AM05 predicts that tetragonal Y4Co2Pt2BC (I4/mmm) has a density of states within about 0.4 eV of the Fermi level of 0.613 states/eV per atom.
HSE06 hybrid DFT gives orthorhombic MoW3Ir2Cu2 (C222) a volume of 14.2 Å³ per atom.
r2SCAN meta-GGA predicts that monoclinic Ac4N2SeO2 (C2/m) has a mean electron mass of 0.48 electron masses.
TASK gives Cd5S2Te3 (I-4m2) a hole mass (harmonic mean over directions) of 0.359 m_e.
HSE06 hybrid DFT gives tetragonal MnCo2CuN (P4/mmm) a calculated band gap of 0.00 eV.
GGA-PBEsol predicts that NiAs-type scandium monotelluride ((11-20) in-plane biaxial strain of -2%) has a volume of 24.1 Å³ per atom.
r2SCAN+SOC predicts that monoclinic Zr6Al2GaC3 (C2/m) has a density of states within about 0.4 eV of the Fermi level of 0.352 states/eV per atom.
r2SCAN-L predicts that trigonal In4N3P (P3m1) has an energy of formation of -0.04 eV per atom.
GGA-PBEsol predicts that monoclinic LiCu2VSe3S (Cm) (remark: doubtful) has a mean electron mass of 2.49 electron masses.
r2SCAN meta-GGA gives NiZn4Cu2 (I4/mmm) (on the lattice of NiAu4Cu2) a density of states within about 0.2 eV of the Fermi level of 0.351 states/eV per atom and a largest spin moment on one atom of 0.000 μB.
PET-OMat-S (machine-learned potential) gives BaSrZnP2 (Cmc21) a lowest optical phonon at the zone centre (negative if imaginary) of 56.55 cm⁻¹, a mean lattice thermal conductivity at 300 K of 1.029 W/(m K) and a mean lattice thermal conductivity at 300 K with a single isotope of each element of 1.032 W/(m K).
GGA-PBEsol predicts that orthorhombic ZnSiN2 (Pna21) (-0.5% biaxial strain in the (001) plane) has an energy relative to the unstrained cell of 0.744 meV/atom and a mean in-plane stress, positive in tension of -2.342 GPa.
vdW-DF2 predicts that LuSnSbO6 (P312) has a mean electron mass of 0.30 electron masses.
WC gives tetragonal CdSn3S4 (P4/mmm) (fixed CdSn3Se4 cell) a calculated band gap of 0.00 eV.
HSE06 hybrid DFT gives monoclinic Na2Li2SnO4 (C2/m) (remark: doubtful: it includes the strain energy of another functional's geometry) an energy of formation of -1.77 eV per atom.
GGA-PBEsol predicts that LaAuSi (Pmmm) (on the lattice of LaZnSi) has a density of states within about 0.2 eV of the Fermi level of 0.530 states/eV per atom, a Drude plasma energy (mean over directions) of 3.703 eV and a resistivity times mean free path, ρλ (mean over directions) of 18.23 10⁻¹⁶ Ω m².
r2SCAN meta-GGA gives orthorhombic InAl4SbAs4 (Imm2) ((001) in-plane biaxial strain of +1.5%) (remark: without LO-TO splitting) a top optical phonon of 363 cm⁻¹.
SOGGA11 predicts that In3GaSbAs3 (Amm2) has an elastic Debye temperature of 202.8 K.
rVV10 gives trigonal GeBi4Te7 (P-3m1) ((0001) in-plane biaxial strain of -2%) an energy relative to the unstrained cell of 5.623 meV/atom and a mean in-plane stress, positive in tension of -1.320 GPa.
GGA-PBEsol gives NbRuPtAl (I-4m2) an energy of formation of -0.63 eV per atom.
HSE03 predicts that hexagonal molybdenum(IV) telluride has a calculated smallest direct gap of 1.267 eV. Measurements on it find a smallest direct gap of 1.06 eV (roughly, as the A exciton's energy, at an unstated temperature, by spectroscopic ellipsometry, on exfoliated multilayer flakes).
r2SCAN+D3(BJ) predicts that triclinic RbICl (P-1) has a mean electronic relative permittivity of 3.051 and a long-wavelength refractive index (mean over directions) of 1.747.
r2SCAN meta-GGA predicts that orthorhombic Cu2MgSiSe2Te2 (Fmm2) has a hole mass (harmonic mean over directions) of 0.363 m_e.
HISS predicts that Ga5As2Sb3 (R3m) has a volume of 25.9 Å³ per atom.
r2SCAN+D3(BJ) gives monoclinic HgWO4 (mercuric tungstate) (C2/c) an energy of formation of -1.71 eV per atom. Experimentally, it has a formation enthalpy of -937 kJ/mol (298 K).
GGA-PBEsol gives tetragonal LaSiAl3 (I4mm) a lowest optical phonon at the zone centre (negative if imaginary) of 128.5 cm⁻¹, a resistivity from phonons at 300 K (in the basal plane) of 28.29 μΩ cm, a resistivity from phonons at 300 K (along c) of 19.14 μΩ cm, an electron-phonon coupling constant λ of 0.550 and an electrons' mean free path at 300 K of 6.949 nm.
PET-OMAD-S (machine-learned potential) predicts that monoclinic CdZn2SeTe2 (P2) ([010] axis strained uniaxially by +1.2%) has a lowest optical phonon at the zone centre (negative if imaginary) of 26.67 cm⁻¹.
rev-vdW-DF2 gives tetragonal Mg3ZrIr4 (P4/mmm) a density of states within about 0.2 eV of the Fermi level of 0.358 states/eV per atom.
HSE06 hybrid DFT gives Cs2Zn2SnTe4 (C2/m) (on the lattice of Cs2Cd2SnTe4) a calculated smallest direct gap of 1.539 eV.
HSE06+D3(BJ) gives 1T-platinum(IV) selenide (P-3m1) ([11-20] axis strained uniaxially by +1%) (remark: doubtful: it relaxed to a cell whose proportions differ from the given one's by over 8%; without LO-TO splitting) a top optical phonon of 240 cm⁻¹.
r2SCAN meta-GGA gives orthorhombic NbW3 (Immm) (at p = 8 GPa) a volume of 15.9 Å³ per atom.
DFT-LDA predicts that rhombohedral In2Al5As6Bi (R3m) has an energy of formation of -0.31 eV per atom.